Simulation summary

MgO (Fm-3m) | GW (G0W0 from PBE) | computed minimum direct energy gap 7.149 eV; vs expt.: band gap = 7.83 eV (rock salt)
Ge5 Si7 (Cm) | PBEsol | average Ge-site bond length (4 nearest neighbors) 2.411 angstrom
Mo1 S1 Se1, sheet, uniaxial Δa/a0 = +1.2%, with a the shortest lattice vector | HSE06 (remark: doubtful) | conduction band minimum below the vacuum level 3.74 eV
ordered PbGe0.5Sn0.5 (P3m1) | PBE | cell volume per atom 36.6 Å^3/atom
Sn2S3Se (P3m1), +0.5% biaxial strain in the (0001) plane | PBE+D3(BJ) | cell volume per atom 23.5 Å^3/atom
ordered Hf0.5Zr0.5O2 (Pmmn), +2% (001) biaxial strain | PBEsol | a 3.640 angstrom | b-axis length 3.641 angstrom | c-axis lattice parameter 10.23 angstrom | density ρ 8.174 g cm⁻³ | average nearest-neighbor distance 2.086 angstrom | minimum first-shell coordination distance d_min of Zr 2.090 angstrom
wurtzite CuCl (P63mc) | PBE | hole eff. mass (directional harmonic avg.) 0.768 m_0; vs expt.: CuCl (F-43m): hole mass = 2 m_e
Bi1 O6 Sc1 Sn2 (Imm2), -1.5% (001) biaxial strain | PBE | longest O bond length in the first coordination shell 2.213 angstrom | strain along the (001) plane normal 1.930 %
C2 Si1 Zr1 (R3m), +2.4% (0001) biaxial strain | PET-MAD-S 1.6 (machine-learned potential) | cell volume per atom 13.9 Å^3/atom
HfTiS4 (P2/m), at 1 GPa | PBE+D3(BJ) | cell volume per atom 19.3 Å^3/atom
W3MoS8 (Pmm2), +1.6% biaxial strain in the (010) plane, other dimensions held | rev-vdW-DF2 (remark: doubtful) | electron effective mass 0.55 m_0
wurtzite gallium antimonide (P63mc) | PBEsol (remark: doubtful) | elastic stiffness c44 22.93 GPa | Poisson's ratio (Hill) 0.268 | empirically estimated Vickers hardness 4.131 GPa | polycrystalline longitudinal sound velocity 3.973 km s⁻¹ | transverse sound velocity vt of the polycrystalline aggregate 2.237 km s⁻¹ | Debye temperature from elastic constants 240.9 K; vs expt.: GaSb (F-43m): Poisson's ratio = 0.248 (isotropic average of measured elastic constants), Knoop hardness = 448 kgf/mm² (single crystal), longitudinal speed of sound = 4.26 km/s (298 K), transverse speed of sound = 2.52 km/s; GaSb (zincblende, F-43m): Debye temperature = 274 K (200 K, calorimetric)
Ba2 O8 Si2 Sn1 (P4bm) | HSE06 | computed minimum direct energy gap 4.832 eV
ordered CdSe0.25Te0.75 (I-42m), in the Hg4SeTe3 lattice | PBE | computed minimum direct energy gap 0.550 eV
In3 N8 V3 (P-6) | PBEsol (remark: doubtful: it includes the strain energy of another functional's geometry) | E_f -0.47 eV atom⁻¹
ordered In0.5Al0.5P0.5As0.5 (Pmm2), [100], [001] shear strain component = +1.5% | PBEsol+D3(BJ) | electron effective mass 0.30 m_0